First-principles data

Within DFT-PBE, scandium aluminate (space group R32) (ε_[0001] = -1.2%, uniaxial) is found to have a mean atomic volume of 10 Å^3/atom. Measurements on unstrained ScAlO3 (Pnma) find a volume of 9.30 Å³/atom (283 K, diffraction). bcc tantalum ((110) in-plane biaxial strain of +4.5%, no out-of-plane cell relaxation) was studied in TPSS, where its density of states within about 0.2 eV of the Fermi energy equals 1.496 states/eV per atom, its average Fermi velocity equals 5.282 10⁵ m/s, its strain energy per atom equals 92.87 meV atom⁻¹ and its average in-plane stress (tensile positive) equals 16.61 GPa. Au2ReCl6 (space group R-3) was studied in optB86b-vdW (remark: not the ground state), where its magnetic moment per atom equals 0.3 μ_B/atom. Within optB88-vdW, Cd4SSeTe2 (space group Pm) is found to have a lowest zone-center optical phonon frequency (negative if imaginary) of 10.67 1/cm.